Simulation summary

According to r2SCAN+rVV10, GaMn$_{4}$Se$_{4}$S$_{4}$ (F$\bar{4}$3m, no. 216) has a shear modulus of 26 GPa and an E-modulus of 67 GPa.

According to r²SCAN, a neutral O vacancy in HfTeO5 (P-1) has a net magnetic moment of the vacancy supercell relative to the pristine supercell of 0.00 μ_B.

At the r2SCAN+rVV10 level, the (001) surface of Cs7Ca2H11 (I4/mmm) shows an E$_{vac}$ − E$_{VBM}$ of 3.38 eV.

At the r2SCAN+U level, V$_{2}$TaO$_{6}$ (P4$_{2}$/mnm, no. 136) shows a net magnetization of 0.33 μB/atom.

According to derived from a search for surface states (r2SCAN+rVV10), Pb$_{4}$Ca$_{3}$Se$_{7}$ (R3, no. 146) has a surface-to-bulk band gap ratio (semilocal DFT) of 100 %.

At the r²SCAN level, Co$_{2}$LaAs$_{2}$ (I4/mmm, no. 139) shows a largest local moment of 1.03 μ_B, a saturation magnetic polarisation J$_{s}$ of 0.27 T, a magnitude of the spin polarization at the Fermi level of 4 % and an energetic preference for ferromagnetism over the lowest-lying alternative ordering of 5 meV per magnetic atom. When it is measured, the saturation moment per atom is 0.2 μB (single crystal, 2 K, magnetization against field).

At the PET-MAD corrected by r2SCAN, by classical dynamics level, Cu29Se16 (Pm) (element: Cu, temperature: 600, vacancies: 0) shows a logarithm of the copper tracer diffusion coefficient D* (or its upper limit) in the pristine crystal at 600 K of -4.98 log₁₀ of cm²/s and an activation energy of copper self-diffusion in the defect-free crystal from molecular dynamics with a DFT-corrected interatomic potential of 0.20 eV.

At the BEEF-vdW level, Nb$_{2}$ZrC$_{3}$ (C2/m, no. 12) (compare: mixture) shows an energy of formation ΔE$_{f}$ at the BEEF-vdW level of -0.647 eV per atom, a formation energy uncertainty from the BEEF-vdW ensemble of 0.194 eV per atom, a spread in the energy relative to the mixture of competing phases of 21 meV per atom and an ensemble fraction with E < E(competing-phase mixture) of 21 %.

At the r2SCAN+rVV10 level, CuPuOS (P4/nmm) shows an E$_{f}$ of -2.05 eV per atom.

According to r²SCAN, GaAgY$_{2}$ (Fm$\bar{3}$m, no. 225) has an E$_{f}$ of -0.52 eV per atom.

According to r²SCAN, TaHf$_{9}$InO$_{21}$ (P$\bar{1}$, no. 2) has a bulk modulus of 146 GPa.

At the r²SCAN level, the (312) surface of Rb3CuZn2Mo4O16 (I-42d) (on: cation) shows an energy change upon H$_{2}$O adsorption on a metal or metalloid ion of -1.14 eV, an energy change upon NH$_{3}$ adsorption on a metal or metalloid ion of -1.31 eV and a cation-site adsorption energy of H$_{2}$O relative to that of NH$_{3}$ of 0.17 eV.

According to r²SCAN, VSn$_{2}$La$_{12}$KO$_{24}$ (R3, no. 146) has a mean atomic volume of 17.4 Å3/atom.

At the r²SCAN level, KCa6O6(O2) (P21/m) shows a mean atomic volume of 14.3 Å3/atom.

At the r2SCAN+U level, an O$_\text{i}$ center in NiSbAsO$_{4}$ (Pbam, no. 55) shows an interstitial oxygen binding energy of 1.13 eV, a relaxation volume of one O interstitial of 4.2 Å3, a total magnetic moment of the cell with one extra O atom relative to the pristine cell of 0.00 μ_B and a magnitude of ΔV on incorporation of one O atom of 4.2 Å3.

According to r²SCAN, RuTi$_{4}$O$_{10}$ (P4$_{2}$/mnm, no. 136) has a mean atomic volume of 10.5 Å3/atom.

At the learned potential, on a structure that it relaxed and DFT didn't level, a (001)-oriented surface of Au$_{20}$Co$_{18}$Ge$_{3}$ (I4/mmm, no. 139) (slab: large) shows a machine-learning force field (MLFF) adsorption energy ΔE$_{ads}$ of C at a geometry relaxed only with the MLFF of 4.20 eV, a CH$_{3}$ adsorption energy from a machine learning potential (structure relaxed with that potential, not DFT) of 1.12 eV and an adsorption energy difference (C minus CH$_{3}$) from a machine-learning interatomic potential at its own optimized geometry without DFT reoptimization of 3.08 eV.

According to GGA-PBEsol, Sc$_{4}$CsSe$_{6}$ (P2/m, no. 10) has a mean atomic volume of 26.9 Å3/atom.

At the r²SCAN level, Ba3Cu3AuSi2 (P-62m) shows a mass density of 6.13 g/cm^3, a signed distance to the hull of all other phases (positive above) of 56 meV per atom, an atomisation energy per atom of 3.77 eV per atom and a N(E$_{F}$) of 0.32 per eV per atom.

At the r2SCAN+rVV10 level, Mg5Ni2ZnSb2Te4 (R3m) shows a mass density of 5.60 g/cm^3, a signed distance to the hull of all other phases (positive above) of 44 meV per atom, an atomisation energy per atom of 3.27 eV per atom and a N(E$_{F}$) of 0.18 per eV per atom.

At the r²SCAN level, ordered Cd$_{0.5}$Zn$_{0.5}$Se$_{0.5}$S$_{0.5}$ (Pna2$_{1}$, no. 33) shows a shear modulus of 23 GPa and an E-modulus of 60 GPa.

At the r2SCAN, from the elastic constants level, Hf$_{2}$N$_{2}$Po (P4$_{2}$/nmc, no. 137) shows a longitudinal elastic wave velocity of the polycrystalline aggregate of 4.24 km/s, a shear-wave speed in the polycrystal of 2.12 km/s and an elastic Debye temperature of 249 K.

According to GGA-PBEsol, NiAlGe (F-43m) has a theoretical energy band gap of 0.00 eV.

At the r2SCAN+U level, HgCu$_{16}$Sr$_{7}$O$_{24}$ (Pmm2, no. 25) shows a mass density of 5.84 g/cm^3 and a signed distance to the hull of all other phases (positive above) of 38 meV per atom.

At the r²SCAN level, BiNi$_{12}$Co$_{3}$ (P4/mmm, no. 123) shows a theoretical energy band gap of 0.00 eV.

At the r²SCAN level, Al$_{2}$PtLi$_{2}$ (I4/mmm, no. 139) shows an E$_{f}$ of -0.50 eV per atom.

According to r²SCAN, CrNbSi (P$\bar{6}$2m, no. 189) has a mass density of 6.53 g/cm^3, a signed distance to the hull of all other phases (positive above) of 29 meV per atom, an atomisation energy per atom of 5.33 eV per atom and a N(E$_{F}$) of 0.48 per eV per atom. When CrNbSi (P-62m) is measured, the density is 6.6 g/cm³ (Fe2P type, direct density measurement).

At the r²SCAN level, La$_{2}$Ba$_{3}$Sb$_{3}$ (P6$_{3}$/mcm, no. 193) shows a largest local moment of 0.37 μ_B, a saturation magnetic polarisation J$_{s}$ of 0.00 T, a magnitude of the spin polarization at the Fermi level of 0.00 % and an energetic preference for ferromagnetism over the lowest-lying alternative ordering of -6 meV per magnetic atom.

According to r²SCAN, Au$_{2}$V$_{2}$TaC$_{2}$ (P6$_{3}$/mmc, no. 194) has an E$_{f}$ of -0.42 eV per atom.

At the r²SCAN level, MgLi$_{4}$N$_{2}$ (R$\bar{3}$m, no. 166) shows a mean atomic volume of 10.8 Å3/atom.

At the r²SCAN level, PdK$_{2}$Si$_{5}$S$_{12}$ (C2/m, no. 12) shows a mass density of 2.10 g/cm^3, a signed distance to the hull of all other phases (positive above) of 46 meV per atom and an atomisation energy per atom of 4.10 eV per atom.

According to r2SCAN+U, CdCu$_{16}$Sr$_{7}$O$_{24}$ (P2/m, no. 10) has a net magnetization of 0.00 μB/atom.